| Crystal | Symmetry | System | Method | Remark | Computed band-gap energy [eV] | lab value |
|---|---|---|---|---|---|---|
| barium strontium gold oxide Ba$_4$SrAu$_2$O$_8$ | I4/mmm, no. 139 | - | PBEsol+D3(BJ) | - | 1.2 | - |
| ordered LaIn$_{0.5}$Ga$_{0.5}$ | Fm$\bar{3}$m, no. 225 | - | PBEsol | - | 0.0 | - |
| AuAgIn intermetallic | I4mm, no. 107 | (100) surface plane, 10.7 Å slab | HSE06 | - | 0.0 | - |
| strontium zinc germanide SrZn$_2$Ge$_2$ | P4/nmm, no. 129 | (100) surface plane, 4.3 Å slab | HSE06 | - | 0.0 | bulk SrZn2Ge2 (I4/mmm): band gap = 0 eV (metallic, no gap) |
| BaHOBr | Pnma | (010) surface, 6.5 Å film | HSEsol+SOC | - | 5.2 | - |
| RuCo$_2$Ni$_2$Al$_5$ intermetallic | Cm, no. 8 | (11$\bar{2}$0) surface plane, 6.1 Å slab | PBEsol+DMFT | - | 0.0 | - |
| Au$_7$Zn$_2$Ga$_2$ intermetallic | Imm2, no. 44 | - | HSE06 | - | 0.0 | - |
| TaMo$_2$ intermetallic | P4/mmm, no. 123 | (110) surface plane, 6.7 Å slab | HSE06 | - | 0.0 | - |
| sodium indium gallium selenide Na$_2$InGaSe$_4$ | I$\bar{4}$, no. 82 | (100) surface plane, 13.4 Å slab | HSEsol | - | 2.2 | - |
| TeSe | P212121 | - | AM05 | - | 0.0 | Se0.5Te0.5 (alloy, P3121): optical gap = 0.75 eV (approximate, nominal composition, optical absorption) |
| cesium copper gold bromide Cs$_2$CuAuBr$_6$ | I4/mmm, no. 139 | (100) surface plane, 15.1 Å slab | HSE06 | - | 1.6 | - |
| Ag$_4$Cu intermetallic | Cmcm, no. 63 | (100) surface plane, 4.0 Å slab | HSEsol | - | 0.0 | - |
| calcium copper oxide Ca$_2$CuO$_3$ | Immm, no. 71 | (100) surface plane, 8.1 Å slab | HSE06 | - | 0.0 | bulk Ca2CuO3 (Immm): band gap = 1.7 eV (electron spectroscopy) |
| FeNi4Al | C2/m | - | PBEsol | - | 0.0 | - |
| V$_2$WRh intermetallic | P4/mmm, no. 123 | - | LDA | - | 0.0 | - |
| Li3SbO4 | P2/c | - | HSE06 | - | 5.2 | - |
| MgAl$_2$Se$_2$S$_2$ | C2, no. 5 | - | r2SCAN | - | 3.1 | - |
| CsAgSe4 | P212121 | (010) surface, 8.9 Å film | HSE06 | doubtful: the cell's symmetry or starting geometry may have kept it from a lower structure | 1.0 | bulk CsAgSe4 (P212121): band gap = 1.63 eV (optical diffuse reflectance) |
| BaSrCrO4 | P21/m | (010) surface, 8.7 Å film | HISS | - | 4.0 | - |
| Ca$_2$NH(110) surface | Fd$\bar{3}$m, no. 227 | 8.8 Å slab | HSE06 | - | 1.6 | - |
| Al$_6$AsSb$_5$(100) surface | C2, no. 5 | 6.4 Å slab | LDA | doubtful: the gap is so narrow that the bands may be crossed or inverted | 0.1 | - |
| Co$_2$CuAgAl$_4$ intermetallic | C222, no. 21 | - | HSEsol | - | 0.0 | - |
| vanadium tungsten germanide V$_3$W$_3$Ge$_2$ | R32, no. 155 | (10$\bar{1}$0) surface plane, 5.9 Å slab | vdW-DF3-opt2 | - | 0.0 | - |
| Nb$_2$W$_2$Mo$_3$ intermetallic | C2/m, no. 12 | (100) surface plane, 5.0 Å slab | HSE06 | - | 0.0 | - |
| AcFBrI | R3m, no. 160 | 2D sheet, 1-layer | rVV10 | - | 3.5 | - |
| BaMg2Ag2Ga2 | R-3m | (10-11) surface, 3.9 Å film | HSE06 | - | 0.0 | - |
| NbRh | P21/m | (010) surface, 9.1 Å film | HSE03 | - | 0.0 | bulk NbRh (phase not stated): band gap = 0 eV (a metal, no gap) |
| Ta$_6$Al$_7$ intermetallic | R$\bar{3}$m, no. 166 | (10$\bar{1}$1) surface plane, 4.4 Å slab | HSE06 | - | 0.0 | - |
| beta-LiAlH$_4$(001) surface | - | 10.4 Å slab | HLE16 | - | 5.4 | - |
| yttrium iron germanide YFeGe | I4/mmm, no. 139 | - | r2SCAN | - | 0.0 | - |
| NbWMo intermetallic | - | (110)-oriented film, ~8 Å thick ({10-10} of the parent hexagonal lattice) | optB88-vdW | - | 0.0 | - |
| magnesium hafnium carbide MgHf$_2$C | R3m, no. 160 | (11$\bar{2}$0) surface plane, 6.5 Å slab | HISS | - | 0.0 | - |